First-principles data

When TaAuTl₂Se₄ (C2) is calculated with vdW-DF-cx, the computed band gap is 1.03 eV.
We ran r2SCAN on Mo₂EuSi₂C (P4/mmm) and found that its computed band gap is 0.00 eV.
We ran r2SCAN on Cu₄LaSi₂ (Cmmm) and found that its computed band gap is 0.00 eV.
We ran r²SCAN+U+rVV10 on RbNaMn2O4 (Pmn21) and found that its computed band gap is 2.31 eV.
We ran HSE06 on NaAlH4 (Cmcm) and found that its computed band gap is 3.44 eV.
When W₂CuLuO₈ (P1̄) is calculated with HSE06, the computed band gap is 2.30 eV.
We ran r2SCAN on Mn₆GeSbO₁₂ (R3) and found that its computed band gap is 0.00 eV.
When demicheleite-(I) (BiSI) is calculated with an optimally tuned hybrid with spin-orbit coupling, the computed band gap is 1.94 eV. In experiments on it, the band gap is 1.63 eV (band-edge photoluminescence peak at room temperature).